In the lab, TiSi (Pnma) shows a formation enthalpy of -159 kJ/mol, or -0.824 eV/atom. According to DFT (PBE), TiSi in Pm-3m has a formation energy of -0.27 eV/atom. According to r2SCAN+U, MnSbO4 in P21/c, No. 14 has a spin polarisation of a current along its best direction of 0.0 %, a largest altermagnetic splitting of 0.00 eV, a mean altermagnetic splitting of 0.000 eV and a lead of the best altermagnetic order over the best other of -27.0 meV per magnetic atom. At the DD-r2SCANH with spin-orbit coupling level, RbYO2 in R-3m shows a theoretical band gap of 6.55 eV. When CaCl2 (Pnnm) is measured, the volume is 28.09 Å³/atom (diffraction). According to DFT (PBE), CaCl2 in Pnma has a volume of 26.9 Å³/atom. According to DFT-LDA, Yb3Ga4Al5 in P4/mmm, No. 123 (compare: mixture) has a volume in LDA of 17.39 Å³ per atom and a formation energy in LDA of -0.466 eV per atom. According to QSGW, scheelite-type rubidium pertechnetate has a theoretical band gap of 7.77 eV. According to DFT (r2SCAN), Co2AsS3 in P21, No. 4 has a formation energy of -0.44 eV/atom. At the DFT (PBE) level, ScB4 in P4/mbm shows a formation energy of -0.47 eV/atom. At the DFT (r2SCAN) level, Ti2MnCo in Fm-3m, No. 225 (non-spin-polarized) shows a density of 6.78 g/cm³, a cohesive energy of 4.59 eV/atom and a states at Fermi level of 0.36 per eV per atom. At the r2SCAN+U level, Zn2Mn3O5 in Cm shows a largest atomic moment of 3.98 μB, a magnetisation of 0.00 T and a lead of parallel spins over the best other order of -173 meV per magnetic atom. At the r2SCAN+rVV10 level, SrLaNiO4 in I4mm, No. 107 shows a largest atomic moment of 1.02 μB, a magnetisation of 0.00 T, a size of the spin polarisation at Fermi level of 0.0 % and a lead of parallel spins over the best other order of -5 meV per magnetic atom. At the DFT (r2SCAN) level, ZrVSe2 in P21/m shows a shear modulus of 58 GPa and a Young's modulus of 144 GPa. At the DFT (r2SCAN) level, CsCoS2 in I-42d, No. 122 shows a formation energy of -0.79 eV/atom. At the r2SCAN+U level, LaMn3Cr4O12 in Im-3, No. 204 shows a density of 5.75 g/cm³ and an energy above competing phases of -13 meV/atom. At the DFT (PBE) level, Sm2MgGa2 in P4/mbm, No. 127 (remark: 4f moments left out) shows a net magnetic moment of 0.00 μB/atom. Experimentally, CoPt (P4/mmm) has a formation enthalpy of -26.8 kJ/mol (ordered). According to DFT (PBE), L11 CoPt has a formation energy of -0.03 eV/atom. At the DFT (r2SCAN) level, Rb2NaIrBr6 in P-3m1, No. 164 shows a bulk modulus of 10 GPa. According to DFT (r2SCAN), ordered NiTe0.5Se0.5 in P-6m2, No. 187 has a density of 7.67 g/cm³, an energy above competing phases of 66 meV/atom, a cohesive energy of 3.73 eV/atom and a states at Fermi level of 0.35 per eV per atom. At the DFT (PBE) level, CeTi3N5 in Cmcm, No. 63 shows a volume of 10.9 Å³/atom. At the DFT (r2SCAN) level, KCuZrTe3 in Cmcm shows a net magnetic moment of 0.00 μB/atom. According to hybrid DFT (HSE06), Rb2ZrSnS4 in C2/c, No. 15 has a theoretical band gap of 1.95 eV. According to r2SCAN+rVV10, GaHfS3 in P3m1 has a theoretical band gap of 0.92 eV. At the hybrid DFT (HSE06) level, KLi2Sb in Pmmn, No. 59 shows a theoretical band gap of 1.48 eV. At the r2SCAN+rVV10 level, MgPdCl6 in R3 shows a formation energy of -1.23 eV/atom.